In experiments on unstrained Mg3BN3 (P63/mmc), the volume is 12.46 Å³/atom (diffraction).
Task: estimate the r2SCANh result for Mg3BN3 (P63/mmc) (+1.5% biaxial strain in the (0001) plane).
Answer: mean atomic volume 12.6 Å3/atom

Q: What does optPBE-vdW give for Al2PSb (No. 115)?
A: The mean atomic volume is 25.4 Å3/atom.

Task: estimate the vdW-DF3-opt1 result for delafossite CoPdO2 (R-3m).
Answer: mean atomic volume 10.1 Å3/atom

Task: estimate the rVV10 result for CuAgAl2C2O2Cl8 (No. 1) (+0.75% uniaxial strain along [010]).
Answer: mean atomic volume 23.6 Å3/atom

Q: What does PBEsol give for BaPbBO3Br (P3) (-1.2% biaxial strain in the (0001) plane)?
A: The mean atomic volume is 22.1 Å3/atom.

Q: What does revTPSS give for WRu2Zn intermetallic (No. 225)?
A: The mean atomic volume is 14.0 Å3/atom.

Task: estimate the AM05 result for Pb5S2Se2Te (No. 160).
Answer: mean atomic volume 28.4 Å3/atom

Q: What does r2SCAN give for the yttrium scandium nitride Y2Sc6N (No. 225)?
A: The mean atomic volume is 24.0 Å3/atom.

Task: estimate the PBEsol+D3(BJ) result for In2PAs (Pmc21).
Answer: mean atomic volume 25.9 Å3/atom

Q: What does GAM give for CsRbCdZnF6 (F-43m)?
A: The mean atomic volume is 17.0 Å3/atom.

Measurements on unstrained WS2 (R3m) find a volume of 17.74 Å³/atom (diffraction).
Q: What does optB88-vdW give for 3R-tungsten disulphide (-2.4% uniaxial strain along [1-100])?
A: The mean atomic volume is 18.0 Å3/atom.

Experimentally, unstrained SrIn2O4 (Pnma) has a volume of 13.10 Å³/atom (diffraction).
Task: estimate the r2SCAN+rVV10 result for strontium indate (No. 62) (+1.2% uniaxial strain along [001]).
Answer: mean atomic volume 13.2 Å3/atom

Q: What does optB86b-vdW give for PdAu2In intermetallic (No. 225)?
A: The mean atomic volume is 17.6 Å3/atom.

Task: estimate the LDA result for the yttrium scandium aluminum nitride YSc2AlN4 (No. 47).
Answer: mean atomic volume 11.0 Å3/atom

Q: What does LDA give for WMoRh2 intermetallic (No. 65)?
A: The mean atomic volume is 14.1 Å3/atom.

Measurements on VTe2 (C2/m) find a volume of 24.47 Å³/atom (diffraction).
Task: estimate the rVV10 result for vanadium ditelluride (No. 160).
Answer: mean atomic volume 26.5 Å3/atom

Task: estimate the PBEsol result for RaP2O6 (No. 162).
Answer: mean atomic volume 12.1 Å3/atom

Task: estimate the r2SCAN+rVV10 result for In3Ga2AsBi4 (No. 160).
Answer: mean atomic volume 33.3 Å3/atom

Q: What does r2SCAN give for Zn4OTe3 (P-43m) (+1.5% biaxial strain in the (001) plane)?
A: The mean atomic volume is 23.7 Å3/atom.

Experimentally, unstrained BaZnTe2O7 (Ama2) has a volume of 14.12 Å³/atom (296 K, diffraction).
Q: What does PBEsol give for BaZnTe2O7 (No. 40) (-3% biaxial strain in the (001) plane)?
A: The mean atomic volume is 13.5 Å3/atom.

As measured, Cd (P63/mmc) has a volume of 21.59 Å³/atom (diffraction).
Q: What does PBEsol give for hcp cadmium metal?
A: The mean atomic volume is 20.9 Å3/atom.

Q: What does r2SCAN+SOC give for Mg4RhAg (P4/mmm)?
A: The mean atomic volume is 17.9 Å3/atom.

Task: estimate the WC result for the barium rhodium niobium oxide Ba2RhNbO6 (No. 225).
Answer: mean atomic volume 13.1 Å3/atom

Q: What does r2SCAN+D4 give for the calcium cadmium aluminum oxide CaCdAl8O14 (No. 5)?
A: The mean atomic volume is 12.2 Å3/atom.

Task: estimate the optB88-vdW result for HfPtS2Se2 (No. 164).
Answer: mean atomic volume 22.8 Å3/atom

Q: What does SCAN give for B3N2As (No. 119) (+1.5% uniaxial strain along [110])?
A: The mean atomic volume is 8.2 Å3/atom.

Task: estimate the r2SCAN result for Ru7Rh intermetallic (No. 187).
Answer: mean atomic volume 13.5 Å3/atom

Task: estimate the r2SCAN+SOC result for La6AsP3Se2 (No. 5) (+2.4% biaxial strain in the (100) plane).
Answer: mean atomic volume 29.1 Å3/atom

Task: estimate the r2SCAN result for RbBa2O6At (R-3).
Answer: mean atomic volume 18.4 Å3/atom

Task: estimate the r2SCAN result for the potassium sodium iridium hydride K2NaIrH6 (No. 225).
Answer: mean atomic volume 12.9 Å3/atom

Task: estimate the SOGGA11-X result for Hg2STe (No. 115) (+1% biaxial strain in the (001) plane).
Answer: mean atomic volume 31.5 Å3/atom

Q: What does SevenNet-l3i5 (machine-learned potential) give for GaAl3As3Sb (No. 8) (-1.5% biaxial strain in the (100) plane)?
A: The mean atomic volume is 24.7 Å3/atom.